crystal & symmetry & system & theory & remark & result & observed \\
\hline
Mo$_{2}$N$_{4}$VZr & P2/m & ordered P2/m structure with 22% unlike-atom pairs & RPA@r2SCAN & - & E − E(P2/m order, 44% unlike pairs) 10.47 meV atom⁻¹ & - \\
Ag$_{2}$SeSrTe & P3m1 & +3% biaxial (10$\bar{1}$0) strain at constant perpendicular cell length & PET-OMAD-S (machine-learned potential) & - & strain energy E$_{s}$ 14.47 meV atom⁻¹; mean biaxial stress (tension positive) 2.808 GPa & - \\
CdCu$_{2}$GeTe$_{4}$ & I$\bar{4}$2m & under biaxial strain of +1.2% in the (001) plane & r2SCAN & - & average volume per atom 28.9 Å^3/atom & - \\
Mn3Ni2 & P4/mmm & - & PBEsol & doubtful & Voigt–Reuss–Hill shear modulus 61.14 GPa; E$_{VRH}$ 164.0 GPa; elastic constant C$_{11}$ 248.8 GPa; elastic constant C$_{12}$ 100.8 GPa; elastic constant C$_{13}$ 166.2 GPa; elastic constant C$_{33}$ 187.1 GPa & - \\
AlFeOsTi & F$\bar{4}$3m & under biaxial strain of +3.6% in the (001) plane & PBEsol & - & magnetic moment per atom 0.21 Bohr magnetons per atom & - \\
Ga$_{5}$InSe$_{3}$Te$_{3}$ & Cm & +1% biaxial (001) strain at constant perpendicular cell length & r2SCAN+D3(BJ) & - & ⟨d$_{NN}$⟩ 2.516 angstrom; min. Te–1NN distance 2.637 angstrom; maximum first-shell Te–neighbour separation r$_{max}$ 2.826 angstrom & - \\
GaMg$_{4}$Pb$_{5}$ & P4/mmm & - & r2SCAN & - & E$_{f}$ -0.02 eV per atom & - \\
Pt7Pd & Fm-3m & at 3 GPa & r2SCAN & - & average DOS within approximately ±0.2 eV of the Fermi level 1.794 states/eV per atom & - \\
MgAl2SnO6 & P-3m1 & at 4.5 GPa & rev-vdW-DF2 & - & onset of the high-absorption region (α ≥ 10/μm) 4.773 eV; R(589 nm) 9.491 %; refractive index n (λ = 589 nm) 1.871; absorption index k at 589 nm 0.160; refractive index n (λ = 193 nm) 2.105; absorption index k at 193 nm 0.324 & - \\
C$_{10}$H$_{10}$Br$_{4}$ & P2$_{1}$/c & at p = 4 GPa & HISS & - & calculated E$_{g}$^dir 4.064 eV & - \\
CaFeO$_{6}$Sc$_{2}$ & R$\bar{3}$ & - & LAK & - & max. atomic spin moment m$_{s}$ 1.918 Bohr magnetons & - \\
O$_{3}$RuSr & Imma & - & PBEsol & - & average volume per atom 11.9 Å^3/atom & O3RuSr (Pnma): volume 12.08 Å³/atom (diffraction) \\
Li2ZrBr6 & P-31m & - & TASK & - & harmonic average of the effective mass of holes over crystal directions 1.165 m₀ & - \\
Co$_{7}$Cr & P4/mmm & under biaxial strain of -1.5% in the (001) plane & TASK & - & magnetic moment per atom 1.86 Bohr magnetons per atom & - \\
monoclinic Ni$_{3}$Se$_{4}$ & - & - & PBEsol+DMFT & - & largest screened d-shell local moment in the paramagnetic phase 0.134 Bohr magnetons; maximum instantaneous local moment of a d shell 1.084 Bohr magnetons; mass enhancement m*/m 1.301 & - \\
AsFe$_{3}$ & P6$_{3}$/mmc & - & PBEsol & without LO-TO splitting & highest Γ-point phonon frequency 283 cm-1 & - \\